[r2SCAN] Cd2Sn2PSb3 [C2]: lattice constant a = 14.05 Å, b lattice parameter = 6.437 Å, lattice constant c = 6.379 Å, volumetric mass density = 5.506 g cm⁻³, mean NN distance = 2.665 Å, β (conventional cell) = 116.2 deg
[HSE06] SrCa5O6 [C2/m]: computed band-gap energy = 5.19 eV
[PBEsol] (110)-oriented intermetallic Ta3Mo8 surface [C2/m, #12], film 8.3 angstroms in thickness: surface formation energy = 3.45 J/m2
[PBEsol] (010)-oriented Ti3C2N surface [Immm, #71], film 6.4 angstroms in thickness: WF = 3.77 eV
[r2SCAN] FeSi2 [Cmce]: lattice constant a = 9.815 Å, b lattice parameter = 7.704 Å, lattice constant c = 7.755 Å [expt.: a = 9.877, b = 7.8, c = 7.832 Å (300 K, neutron powder diffraction, on the paper's own axes)]
[sX-LDA] ZnCdSn2Sb4 [I-4]: computed band-gap energy = 0.21 eV
[HSE06] (10-11)-oriented intermetallic RuPt surface [R-3m, #166], film 9.3 angstroms in thickness: DOS within ~0.2 eV of E_F = 0.827 states/eV per atom
[r2SCAN] Sc2TiMnSi2 (scandium titanium manganese silicide) [P-4m2, #115] (remark: doubtful): DOS within ~0.2 eV of E_F = 0.565 states/eV per atom, spin polarization near the Fermi level = -21.39 %, maximum atom-resolved spin moment = 3.181 Bohr magnetons